DFT results

Calculations on HfGeO₄ (I4̄m2, no. 119) with LDA yield an average volume per atom of 12.0 Å3/atom. In experiments on HfGeO4 (I41/a), the volume is 10.34 Å³/atom (diffraction).
Calculations on Fe2Pt3 (R-3m) with LDA yield a spin polarisation in the vicinity of the Fermi level of -0.39 % and a largest on-site spin moment of 2.369 μB.
Calculations on WMoO6 (Pmm2) (-0.75% uniaxial strain along [001]) with PBE+rVV10L+U (remark: doubtful) yield a mh* (harmonic average over directions) of 1.681 m_0.
With LDA, we obtain for RuRh (C2, no. 5) (-0.5% (010) biaxial strain) a density of states within about 0.2 eV of the Fermi energy of 0.945 states/eV per atom.
With LDA, we obtain for Si2SnGeO8 (Cmm2) a mh* (harmonic average over directions) of 1.352 m_0.
With GGA-PBEsol, we obtain for InGaAlAs₃ (P6₃mc, no. 186) an E_f of -0.28 eV atom⁻¹.
Calculations on ordered Cs₀.₅Na₀.₅F (R3̄m, no. 166) (+1% (0001) biaxial strain) with GGA-PBE yield a lowest q = 0 optical phonon frequency ν_opt (minus sign if imaginary) of 65.57 cm⁻¹, a mean clamped-ion dielectric constant of 2.222, a mean long-wavelength refractive index of 1.491 and an extraordinary minus ordinary refractive index of -0.027.
With GGA-PBEsol, we obtain for In₂GaPAs₂ (Imm2, no. 44) a unit-cell parameter a of 4.134 Å, a unit-cell edge length b of 4.152 Å, a unit-cell edge length c of 17.72 Å, a theoretical density of 5.244 g/cm³ and a ⟨dNN⟩ of 2.514 Å.
Calculations on Mg10AlAs (Amm2) (-1.2% uniaxial strain along [010]) with MS2 yield a density of states within about 0.4 eV of the Fermi energy of 0.373 states/eV per atom.
Calculations on ceria (CeO₂) with MACE-MPA-0 (machine-learned potential) yield a lowest q = 0 optical phonon frequency ν_opt (minus sign if imaginary) of 242.1 cm⁻¹.
Calculations on Ga₃PSb₂ (Imm2, no. 44) (-3.6% (010) biaxial strain) with GGA-PBEsol yield a lowest q = 0 optical phonon frequency ν_opt (minus sign if imaginary) of 50.52 cm⁻¹.
Calculations on Ti₃AlN₄ (Pm3̄m, no. 221) with GGA-PBEsol yield a density of states within about 0.2 eV of the Fermi energy of 0.364 states/eV per atom, a GH of 186.5 GPa, a Hill-averaged Young's modulus of 459.8 GPa, an elastic tensor component C11 of 547.4 GPa, an elastic tensor component C12 of 155.8 GPa and an elastic tensor component C44 of 180.6 GPa.
Calculations on a two-dimensional crystal of MoS₂ (εxx = +3%, other strain components zero, x ∥ shortest lattice vector) with PW91 yield an E_vac − E_VBM of 5.90 eV.
With GGA-PBEsol, we obtain for ZrMoN₂ (P6̄m2, no. 187) (+1% (0001) biaxial strain) an average volume per atom of 12.8 Å3/atom.
Calculations on ordered Si₀.₅Ge₂.₅N₄ (I4̄, no. 82) (+1.5% biaxial strain in (001), no Poisson relaxation) with GGA-PBE yield a calculated E_gap of 1.79 eV.
Calculations on Ge₂BiSb₃Te₈ (Pm, no. 6) (+2.25% shear deformation between [100] and [010]) with r²SCAN yield a ⟨dNN⟩ of 2.854 Å, a shortest Te–neighbor distance in the first coordination shell of 2.710 Å and a longest Te–X distance (X = first-shell neighbor) of 3.863 Å.
With non-SCC DFTB (tight binding), we obtain for alpha-quartz SiO₂ (P3₂21, no. 154) a B0 of 25 GPa. As measured, SiO2 (P3221) has a bulk modulus of 37.1 GPa (alpha-quartz, single crystal, ultrasonic).
Calculations on Ca2TiNbO6 (P4/mmm) (on the lattice of Pb2TiNbO6) with LDA yield a calculated E_gap of 0.00 eV.
Calculations on Cd₃MgSn₂O₈ (Pm, no. 6) (+2% (100) biaxial strain) with PBE0@PBE yield a calculated smallest direct gap of 3.041 eV.
Calculations on CsCaH₃ (Pm3̄m, no. 221) (-1% (111) biaxial strain) with r2SCAN+D4 (remark: without LO-TO splitting) yield a highest phonon wavenumber at q = 0 (without LO–TO splitting) of 1054 cm⁻¹.
Calculations on Be₃B₂O₆ (P4₂/mnm, no. 136) (-2% [100] uniaxial strain) with PET-OMat-S+D3(BJ) (machine-learned potential) yield a strain energy of 2.038 meV/atom and a uniaxial tensile stress (negative in compression) of -4.621 GPa.
Calculations on ordered ZrS₁.₅Se₀.₅ (P3m1, no. 156) with GLLB-SC yield a calculated smallest direct gap of 1.952 eV.
With GGA-PBEsol, we obtain for In4AlNP4 (R3m) an E_f of -0.09 eV atom⁻¹.
Calculations on K₂AgSb (Cmcm, no. 63) with GGA-PBE yield a unit-cell parameter a of 10.58 Å, a unit-cell edge length b of 8.336 Å, a unit-cell edge length c of 6.360 Å, a theoretical density of 3.644 g/cm³ and a ⟨dNN⟩ of 3.158 Å.